Simulation summary

Formula & Symmetry & Case & Theory & Remark & Result & experimental value \\
\hline
rhombohedral phosphorus (P) & R-3m, #166 & - & r²SCAN+D3(BJ) & - & hole effective mass m$_h$* harmonically averaged over directions 1.626 mₑ & P (black phosphorus, Cmce): hole mass = 0.222 m_e (single crystal, cyclotron mass, field perpendicular to ac plane, 1.3-3.2 meV, cyclotron resonance) \\
rhombohedral VMn$_3$Te$_8$ & R-3m, #166 & - & vdW-DF-C09 & doubtful: it includes the strain energy of another functional's geometry & formation energy per atom -0.15 eV per atom & - \\
orthorhombic Cu$_2$CdSiSe$_2$Te$_2$ & Fmm2, #42 & - & WC & doubtful: it includes the strain energy of another functional's geometry & formation energy per atom -0.21 eV per atom & - \\
tetragonal Hf$_5$Zn$_3$ & P4/mmm, #123 & -3% (001) biaxial strain & DFT-LDA & - & calculated E$_g$ 0.00 eV & - \\
Ni9AuSn2 & P-3m1 & - & MACE-MPA-0 (machine-learned potential) & - & min. optical phonon freq. at Γ (imag. as negative) 41.97 cm⁻¹ & - \\
monoclinic SrZn$_2$Sn$_2$ & P2$_1$/m, #11 & - & LDA (VWN) & - & electronic density of states near the Fermi level (within about 0.2 eV) 0.197 states/eV per atom & - \\
hexagonal NbMoIr$_6$ & P-6m2, #187 & +1.6% [1-100] uniaxial strain & r2SCAN meta-GGA & - & mean transverse strain ε$_{trans}$ -0.363 % & - \\
SrRh6Sn3P & P-6m2 & - & PET-OMAD-S (machine-learned potential) & - & volume per atom 17.0 A^3/atom & - \\
monoclinic SnPtS$_4$ & P2/m, #10 & - & DFT-LDA & doubtful: it relaxed to a cell whose proportions differ from the given one's by over 8% & calculated E$_g$ 0.50 eV & - \\
MoCr3B4 & Pm & - & PET-OMat-S (machine-learned potential) & - & shear modulus (VRH average) 174.4 GPa; Hill-averaged Young's modulus 432.6 GPa; Hill-averaged Poisson ratio 0.240; longitudinal sound velocity v$_l$ (polycrystalline) 8.623 km s⁻¹; shear sound speed (polycrystalline) 5.041 km s⁻¹; Debye temperature (elastic) 802.2 K & - \\
rhombohedral Ag$_4$Pt & R-3m, #166 & - & DFT (PBEsol) & - & bulk modulus B 148 GPa & - \\
Re3VS4Te4 & R3m & on the lattice of Re3SnS4Te4 & HSE06 hybrid DFT & - & calculated E$_g$ 0.00 eV & - \\
cubic CdRhTe & F-43m, #216 & - & DFT (PBEsol) & without LO-TO splitting & highest-frequency Γ mode without LO–TO splitting 153 cm⁻¹ & - \\
tetragonal VNbWRu$_3$ & P4mm, #99 & - & revTPSS & - & electronic density of states near the Fermi level (within about 0.2 eV) 0.936 states/eV per atom & - \\
Hf3Bi2Sb & Cmcm & - & vdW-DF3-opt1 & doubtful: it includes the strain energy of another functional's geometry & formation energy per atom -0.36 eV per atom & - \\
hexagonal Ti$_3$Co$_3$GeSi$_2$ & P-6, #174 & under uniaxial strain of +3% in the [0001] direction, other dimensions fixed & WC & - & electronic density of states near the Fermi level (within about 0.2 eV) 0.715 states/eV per atom & - \\
Hf2OCl5 & I4/mmm & +2% biaxial strain in the (001) plane, other dimensions held & r2SCAN meta-GGA & - & calculated E$_g$ 0.00 eV & - \\
cubic TaCu & Pm-3m, #221 & - & HSE06 hybrid DFT & - & electronic density of states near the Fermi level (within about 0.2 eV) 0.226 states/eV per atom; average v$_F$ 4.617 10⁵ m/s & - \\
tetragonal CrV$_3$ & P4/nmm, #129 & - & SevenNet-l3i5 (machine-learned potential) & - & min. optical phonon freq. at Γ (imag. as negative) 83.12 cm⁻¹ & - \\
Be4FePb & F-43m & - & PBEsol+DMFT & - & long-time d-shell moment in the paramagnet (maximum over sites) 0.138 Bohr magnetons; largest equal-time local magnetic moment of any d shell 1.649 Bohr magnetons; quasiparticle mass enhancement factor m*/m$_b$ 1.178 & - \\
Cu6Sn & R-3m & - & PET-MAD-S 1.6 (machine-learned potential) & - & formation energy per atom 0.06 eV per atom & - \\
tetragonal niobium tetratelluride (NbTe$_4$) & P4/mcc, #124 & +1.5% (100) biaxial strain & r2SCAN meta-GGA & - & volume per atom 31.0 A^3/atom & unstrained NbTe4 (P4/mcc): volume = 28.88 Å³/atom (diffraction) \\
hexagonal TaMnGaC & P-6m2, #187 & - & r2SCAN meta-GGA & - & electronic density of states near the Fermi level (within about 0.2 eV) 0.233 states/eV per atom; spin polarisation in the vicinity of the Fermi level -25.38 %; maximum local spin moment 3.206 Bohr magnetons & - \\
hexagonal tungsten diselenide (WSe$_2$) & P-6m2, #187 & - & GFN1-xTB (tight binding) & doubtful: it relaxed to a cell whose proportions differ from the given one's by over 8% & CBM effective mass 0.69 mₑ & - \\
tetragonal NiZrGeAs & P4/nmm, #129 & at p = 8 GPa & MACE-MPA-0 (machine-learned potential) & - & volume per atom 15.5 A^3/atom & - \\
tetragonal Ta$_2$Mn$_3$Al & P4/mmm, #123 & - & DFT-LDA & - & magnetic moment 0.26 μB/atom & - \\
monoclinic Co$_3$IrNi$_2$ & P2/m, #10 & - & PET-OMat-S (machine-learned potential) & - & min. optical phonon freq. at Γ (imag. as negative) 98.18 cm⁻¹ & - \\
Cr2CdC & Cm & spins up-up-down & rVV10 & doubtful: it includes the strain energy of another functional's geometry & ΔE relative to the FM-initialised state 0.019 meV per Cr atom & - \\
Rb3NiH6 & Fm-3m & - & mBEEF & - & calculated E$_g$ 0.00 eV & - \\
beta-O & R-3m & - & DFT-LDA & - & volume per atom 15.5 A^3/atom & - \\
In4NP2As & Pm & -1% biaxial strain in the (100) plane & r2SCAN meta-GGA & - & unit-cell edge length a 6.650 Å; unit cell dimension b 3.989 Å; lattice constant c 6.967 Å; crystallographic density D$_x$ 5.483 g/cc; average distance from each atom to its closest neighbor 2.369 Å; shortest center-to-vertex distance in the As coordination polyhedron 2.603 Å & - \\
tetragonal In$_2$SnS & I-42d, #122 & +1.5% (001) biaxial strain & DFT (PBEsol) & - & volume per atom 30.9 A^3/atom & - \\